First-principles data

SevenNet-l3i5 (machine-learned potential) run on Cl6CsV [F-43m, cubic] finished: cell volume per atom = 36 Å³ per atom
PET-OMat-S (machine-learned potential) run on HfScZr6 [P-6m2, hexagonal], neutral zirconium self-interstitial, 24-atom cell, from the pure elements finished: defect formation energy = 2.9 eV
r2SCAN+D3(BJ) run on SSe3SnTi [Cm, monoclinic], 2D form, 2 layers (remark: doubtful) finished: workfunction = 6.0 eV
LDA run on Cl4FeLi [I-4, tetragonal], (100)-oriented surface, 8.4 Å film finished: CBM depth below vacuum = 6.3 eV
PBEsol run on AuBiMgTe3 [P2_1/m, monoclinic] finished: unit-cell edge length a = 8.502 Å, b-axis length = 4.392 Å, unit-cell parameter c = 9.369 Å, theoretical density = 7.823 g/cm^3, mean nearest-neighbour (NN) spacing = 2.852 Å, lattice angle β of the conventional cell = 99.43 degrees
r2SCAN run on GeIn2Te [I-42d, tetragonal], tin replacing germanium, 1 in 8 finished: unit-cell edge length a = 6.428 Å, unit-cell parameter c = 12.87 Å, average distance from the dopant site to its 4 nearest neighbors = 2.763 Å, ΔV/V (per-atom volumes) = 1.425 %
HSE06 run on HfSc5Zn6, film, in (010) orientation,, about 14 Å thick ({110} on the underlying cubic axes), with Y for the outermost Sc finished: theoretical bandgap energy = 0.0 eV
WC run on ordered V3Mo0.5W0.5Mn4 [Fmmm, orthorhombic] finished: D(E) averaged from about 0.4 eV below to about 0.4 eV above EF = 0.812 states/eV per atom
PBEsol run on PtS4Se3Y8 [R-3m, rhombohedral], neutral selenium vacancy, 32-atom cell finished: D(E) averaged from about 0.4 eV below to about 0.4 eV above EF = 0.484 states/eV per atom
MS-PBEl run on L10 IrV [P4/mmm, tetragonal], (101)-oriented surface, 17.4 Å film finished: workfunction = 4.4 eV
PBEsol+DMFT run on MnS2 [R-3m] finished: largest screened d-shell local moment in the paramagnetic phase = 2.951 Bohr magnetons, maximum instantaneous local moment of a d shell = 3.217 Bohr magnetons
SG4 run on AlB2Rh5Sc2 [P4/mbm, tetragonal], neutral scandium vacancy, 40-atom cell, from the pure elements (remark: doubtful: it includes the strain energy of another functional's geometry) finished: defect formation energy = 4.4 eV
r2SCAN run on P2SrZn2 [P-3m1, trigonal], (11-20)-oriented surface, 4.0 Å film finished: ionization potential (IP) = 4.2 eV [measured: P2SrZn2 (P-3m1): ionisation energy = 5 eV (powder, photoelectron yield spectroscopy)]
PET-MAD-S 1.6+D3(BJ) (machine-learned potential) run on HfSSe [C2/m], sheet, 1 layer finished: cleavage energy = 0.3 J/m^2
r2SCAN run on Rb4BeP2 [R-3m] finished: harmonic mean of the directional hole effective masses = 1.977 m_0
HSE12s run on Al3Zr2 [P4/m, tetragonal], (110)-oriented surface, 14.0 Å film finished: D(E) averaged from about 0.2 eV below to about 0.2 eV above EF = 0.545 states/eV per atom